Measurements on CaAl2Si2O7(OH)2·H2O (Cmcm) find a formation enthalpy of -4879.1 kJ/mol for CaAl2Si2O7(OH)2(H2O) (lawsonite, 298.15 K). Calculations on CaAl2Si2O7(OH)2·H2O (space group Cmcm) with optB86b-vdW yield a formation energy of -2.50 eV/atom.
Measurements on TiAl (P4/mmm) find a formation enthalpy of -72.7 kJ/mol. With revTPSS, we obtain for gamma-titanium monoaluminide a formation energy of -0.41 eV/atom.
In the lab, Cu3N (Pm-3m) shows a formation enthalpy of 17.8 kcal/mol (298 K). With r2SCAN0, we obtain for cubic tricopper nitride a formation energy of 0.13 eV/atom.
Calculations on sulvanite Cu3VS4 (space group P-43m) with HSE06+D3 yield a formation energy of -0.60 eV/atom.
Calculations on niobium triselenide (NbSe₃) (space group P2₁/m, No. 11) with r2SCAN+D3 yield a formation energy of -0.80 eV/atom.
With r2SCAN, we obtain for platinum(IV) selenide (PtSe₂) (space group P3̄m1, No. 164) a formation energy of -0.46 eV/atom.
Measurements on FePt3 (Pm-3m) find a formation enthalpy of -82.78 kJ/mol (high-temperature direct synthesis calorimetry). With r2SCANh, we obtain for L12 FePt3 (space group Pm-3m) a formation energy of -0.38 eV/atom.
Calculations on cubic perovskite potassium trifluorocobaltate(II) with BLYP yield a formation energy of -2.35 eV/atom.
When WOCl4 (I4) is measured, the formation enthalpy is -671.1 kJ/mol, or -1.159 eV/atom (tetragonal, 298 K). Calculations on tungsten tetrachloride oxide (WOCl₄) (space group I4, No. 79) with PBE+U yield a formation energy of -1.25 eV/atom.
When NbO2 (I41/a) is measured, the formation enthalpy is -795 kJ/mol (298 K). Calculations on body-centered tetragonal niobium(IV) oxide (space group I4₁/a, No. 88) with PBE yield a formation energy of -2.54 eV/atom.
When CoCl2 (R-3m) is measured, the formation enthalpy is -313 kJ/mol (298 K, assessed thermochemical data). Calculations on CdCl2-type cobaltous chloride with HSE06 yield a formation energy of -1.28 eV/atom.
In experiments on BeI2 (phase not stated), the formation enthalpy is -188.7 kJ/mol (298 K). With BEEF-vdW, with its ensemble's spread, we obtain for beta-beryllium diiodide a formation energy of -0.55 eV/atom.